DFT results

At the r²SCAN+rVV10 level, LaSb3O6(PO4)2 (space group R-3m) shows a shear modulus of 48 GPa and a Young's modulus E of 127 GPa.

At the r2SCAN level, Mg4Ta6Mo6InGeC9 (space group Cm) shows a volumetric mass density of 9.09 g/cm3, an E_coh of 6.39 eV atom⁻¹ and a N(E_F) of 0.32 per eV per atom.

According to HSE06, MnPt2Zn2Al2 (space group R-3m) has a calculated band-gap energy of 0.00 eV.

According to r²SCAN+rVV10, PbS (space group C2/m) has an E_form of -0.57 eV atom⁻¹. In the lab, PbS (Fm-3m) shows a formation enthalpy of -98 kJ/mol (give or take 0.023, at 298 K, by oxide melt solution calorimetry).

According to r2SCAN, RhCu3Be4 (space group P4/mmm) has a shear modulus of 87 GPa and a Young's modulus E of 223 GPa.

At the r2SCAN level, NaSi6N4 (space group Cc) shows an atomic volume of 13.8 Å³/atom.

At the r2SCAN level, the (001) surface of Pt3Ag2Au4 (space group C2/m) shows an oxygen adsorption energy calculated with the r²SCAN functional of 2.37 eV, a *OH adsorption energy ΔE from r2SCAN of 0.95 eV and a ΔE(O*) − ΔE(OH*) computed with r2SCAN of 1.41 eV.

According to r2SCAN, Gd3AlO6 (space group Cmc21) has a volumetric mass density of 7.24 g/cm3, an energy relative to the most stable decomposition products of 12 meV/atom and an E_coh of 6.91 eV atom⁻¹.

At the r2SCAN level, rorisite (CaClF) shows a volumetric mass density of 3.06 g/cm3, an energy relative to the most stable decomposition products of -28 meV/atom and an E_coh of 4.94 eV atom⁻¹.

According to r2SCAN, CaMnSiO5 (space group C2/c) has an E_form of -2.80 eV atom⁻¹.

At the r²SCAN+rVV10 level, Al2VTe4 (space group P-3m1) shows a bulk modulus B of 31 GPa.

At the HSE06 level, ThB4O8 (space group C2/c) shows a calculated smallest direct band-gap energy E_g,dir of 7.04 eV, a volumetric mass density of 5.97 g/cm3 and an energy relative to the most stable decomposition products of -5 meV/atom.